According to PBEsol, hexagonal YAlGa in P-6m2, no. 187 (remark: doubtful: it relaxed to a cell whose proportions differ from the given one's by over 8%) has a calculated bandgap energy of 0.00 eV.

At the HSE06 level, tetragonal Ag2Rh5 in I4/mmm, no. 139 shows a calculated bandgap energy of 0.00 eV.

As measured, BiTaO4 (P-1) has a band gap of 2.77 eV (powder, UV-visible diffuse reflectance). At the HISS+SOC level, BiTaO4 in I41/a shows a calculated bandgap energy of 4.54 eV.

According to optB86b-vdW, orthorhombic NiCu5Sn2 in Amm2, no. 38 (on the lattice of AgCu5Sn2) has a calculated bandgap energy of 0.00 eV.

According to LDA, NbMoN in P4/nmm (-2% biaxial strain in the (001) plane) has a calculated bandgap energy of 0.00 eV.

At the HSE06 level, calcite (CaCO3) (+0.75% biaxial strain in the (10-10) plane) shows a calculated bandgap energy of 7.06 eV.

According to HSE06, rhombohedral Mg3Zn4O7 in R3m, no. 160 (+3% biaxial strain in the (0001) plane, other dimensions held) has a calculated bandgap energy of 2.86 eV.

At the PBEsol level, BaMg2Au in Cmcm shows a calculated bandgap energy of 0.00 eV.

At the HSE06 level, Y2ScMg in P4mm shows a calculated bandgap energy of 0.00 eV.

As measured, Bi0.5Y0.5VO4 (alloy, I41/amd) has a band gap of 2.7 eV (diffuse reflectance onset). According to HSE06, tetragonal YBiV2O8 in I-4m2, no. 119 has a calculated bandgap energy of 4.02 eV.

At the HSE06 level, rhombohedral SrUO4 in R-3m, no. 166 shows a calculated bandgap energy of 3.56 eV.

According to vdW-DF2, InGa3As2Sb2 in R3m has a calculated bandgap energy of 0.00 eV.